Calculated properties

## hafnium zirconate (space group P4/nmm, #129)
SevenNet-0 (machine-learned potential) results
atomic volume: 11.1 Å³/atom

## strontium dichloride (space group P6_3/mmc, #194)
DFT (LDA) results
atomic volume: 22.7 Å³/atom
experimental value: SrCl2 (Fm-3m): volume = 28.23 Å³/atom (diffraction)